Computed values

r²SCAN+SOC predicts that RhMg₂ (#15) has a DOS within ~0.2 eV of EF of 0.436 states/eV per atom. DFT (r2SCAN) gives SnO₂ (#61) a calculated energy band gap of 1.59 eV. In experiments on SnO2 (rutile, P42/mnm), the band gap is 3.5 eV. DFT (r2SCAN) gives SrSbBiO₆ (#149) (ε = +3% along [112̄0], all other strain components zero) a strain-induced change in total energy of 8.594 meV/atom and a uniaxial stress (tension positive) of 5.909 GPa. DFT (r2SCAN) gives VCoO₃ (#63) a volume of 13.9 Å³ per atom. DFT (PBEsol) gives ScLu₃B₈ (#191) a volume of 10.6 Å³ per atom. hybrid DFT (HSE06) gives GaNiPdTi (#216) (remark: doubtful: it includes the strain energy of another functional's geometry) a formation enthalpy of -0.65 eV/atom. DFT (r2SCAN) predicts that ordered NaSe₀.₂₅S₀.₇₅ (#156) has an electron effective mass m* of 0.47 mₑ. hybrid DFT (HSE06) gives VTiZrO (#71) a calculated energy band gap of 0.00 eV. PET-OMat-S (machine-learned potential) predicts that InSc₂Ag₃Se₆ (#12) has a bulk modulus B of 45 GPa. GAM predicts that hexagonal Y₂O₃ (#164) has a volume of 14.0 Å³ per atom. As measured, Y2O3 (Ia-3) has a volume of 14.89 Å³/atom (diffraction). HSE12 predicts that ordered Y₂CS₀.₅Se₀.₅ (#187) (remark: doubtful) has a calculated Eg (direct) of 1.240 eV. PET-OMAD-S (machine-learned potential) gives Sc₃S (#63) a formation enthalpy of -1.01 eV/atom. hybrid DFT (HSE06) gives RuInKH₆ (#149) a lowest Γ-point phonon frequency excluding acoustic modes (imaginary reported as negative) of 75.42 cm^-1. MACE-MPA-0 (machine-learned potential) gives Ir₂TiCa (#123) a volume of 17.6 Å³ per atom. DFT (PBEsol) predicts that ordered Mg₀.₂₅Cd₀.₇₅Te (#156) (remark: without LO-TO splitting) has a maximum zone-center phonon frequency (no LO-TO splitting) of 256 cm^-1. DFT (r2SCAN) gives Si (#12) ((001)-plane biaxial strain: +3%) a unit cell dimension a of 14.24 Å, a b of 3.963 Å, a lattice constant c of 6.223 Å, a calculated density of 2.140 g/cc, an average nearest-neighbor distance of 2.352 Å and a shortest Si nearest-neighbour distance of 2.312 Å. Measurements on unstrained Si (diamond type, Fd-3m) find a density of 2.33 g/cm³.